Simulation summary

Crystal & Space group & System & Functional & Remark & Result & expt. \\
\hline
Co1 Mn1 S3 & No. 11 & - & PBEsol+DMFT & - & largest paramagnetic-state d-shell local moment at long times 2.399 μ_B; largest instantaneous d-electron local moment 2.838 μ_B & - \\
C6 Cs1 Cu3 K2 & No. 12 & - & HSE06 & - & mean distance between the copper site and the 2 closest atoms 1.857 angstrom & - \\
C2H12N12O4 & No. 15 & - & rVV10 & - & conduction-band effective mass 8.12 m0 & - \\
Al2 K1 O6 Ta1 & No. 148 & - & BEEF-vdW & - & formation enthalpy -2.65 eV atom⁻¹ & - \\
Cu1 Ni5 Zn2 & No. 139 & - & r2SCAN & - & density 9.102 g/cm^3; average nearest-neighbor distance 2.493 angstrom; a-axis length 5.063 angstrom; unit-cell edge length c 6.942 angstrom; mean distance between the zinc site and the 12 closest atoms 2.506 angstrom & - \\
Al1 Co7 Nb3 Ti1 & No. 160 & - & PET-OMat-S (machine-learned potential) & without LO-TO splitting & highest phonon wavenumber at q = 0 (without LO–TO splitting) 447 cm⁻¹ & - \\
S1 Te1 Zn2 & No. 122 & - & PBEsol & - & Debye temperature ΘD from the average sound velocity 274.3 K & - \\
S1 Se3 Si1 Sn2 & No. 8 & Cm-ordered, unlike-pair fraction 33% & HSE06 & - & formation enthalpy -0.44 eV atom⁻¹ & - \\
C36H30Se6 & No. 2 & - & LDA & doubtful: it includes the strain energy of another functional's geometry & formation enthalpy 0.09 eV atom⁻¹ & - \\
Ge6 Si1 Sn5 & No. 156 & - & AM05 & - & mean atomic volume 27.7 A^3/atom & - \\
Hf1 Nb3 Pt4 Si4 & No. 6 & - & MS0 & - & electronic density of states near the Fermi level (within about 0.4 eV) 0.482 states/eV per atom & - \\
IrNi5 & P-62m & -1.5% biaxial strain in the (0001) plane & r2SCAN & - & magnetization M 0.76 μ_B/atom & - \\
Al1 Co3 Ti2 & No. 123 & -2.25% isotropic strain within the (001) plane & r2SCAN & doubtful & magnetization M 0.35 μ_B/atom & - \\
Hf1 O6 Sc1 Ta1 & No. 163 & - & PET-OMat-S (machine-learned potential) & - & mean atomic volume 12.3 A^3/atom & - \\
Al1 As4 In4 P1 & No. 44 & - & HSE06 & - & computed smallest direct gap 0.883 eV & - \\
Bi2O2Se & I4/mmm & - & r²SCAN0 & - & computed bandgap energy 2.07 eV & - \\
MnIr2Sn & Fm-3m & on the lattice of MnIr2Ga & MS-PBEl & - & electronic density of states near the Fermi level (within about 0.2 eV) 0.451 states/eV per atom; mean Fermi speed 3.839 10⁵ m/s; spin polarization near the Fermi level 16.47 %; max. atomic spin moment ms 3.767 μ_B & - \\
Ni2 Pd1 Pt1 & No. 166 & without spin polarization & r2SCAN & - & mean atomic volume 13.0 A^3/atom & - \\
Nb7 Pt1 & No. 139 & - & MACE-MPA-0 (machine-learned potential) & - & bulk modulus K 216 GPa & - \\
Ta4OsFe3 & P4/mmm & - & PET-OMat-S (machine-learned potential) & - & bulk modulus K 225 GPa & - \\
La2 O7 Pd2 & No. 227 & - & HSE06 & - & computed smallest direct gap 2.614 eV; hole conductivity effective mass (directional harmonic mean) 1.746 m0 & - \\
C6H14N4O4S2 & No. 2 & 1 GPa & r²SCAN+D3(BJ) & - & mean atomic volume 9.3 A^3/atom & C6H14N4O4S2 (P-1) at ambient pressure: volume = 10.37 Å³/atom (100 K, diffraction) \\
C6H8In2O4 & No. 2 & - & LDA & doubtful: it includes the strain energy of another functional's geometry & formation enthalpy -0.58 eV atom⁻¹ & - \\
Cd2 Hg1 Mg2 Te5 & No. 8 & -1% isotropic strain within the (001) plane & r2SCAN & - & maximum first-shell bond length around cadmium 2.841 angstrom; εzz (z normal to the (001) plane) 1.158 % & - \\